Calculated properties

| formula | symmetry | system | method | result | experiment |
|---|---|---|---|---|---|
| rutile NbO<sub>2</sub> | - | at 6 GPa | DFT (PBE) | volume per atom 11.8 Å³/atom | NbO2 (I41/a) at ambient pressure: volume = 11.72 Å³/atom (diffraction) |
| B2 PtAl | #221 | - | PET-OMat-S (machine-learned potential) | incompressibility 182 GPa | - |
| S2 Se4 Sn2 W1 | #156 | - | rev-vdW-DF2 | density ρ 6.368 g/cm³; average distance from each atom to its closest neighbor 2.626 angstrom; a 3.650 angstrom; unit cell dimension c 18.11 angstrom; ⟨d⟩ from the W site to its 6 NNs 2.603 angstrom | - |
| wurtzite InP | P63mc | - | GFN1-xTB (tight binding) | Hill-averaged shear modulus G<sub>H</sub> 25.53 GPa; isotropic Young's modulus in the Voigt–Reuss–Hill (VRH) scheme 68.04 GPa; C<sub>11</sub> 103.5 GPa; C<sub>12</sub> 52.02 GPa; C<sub>13</sub> 43.26 GPa; C<sub>33</sub> 126.8 GPa | InP (F-43m): shear modulus = 34 GPa; InP (zincblende, F-43m): Young's modulus = 92 GPa (single crystal, 300 K, any direction within (111) plane, derived from measured elastic constants, ultrasound velocity) |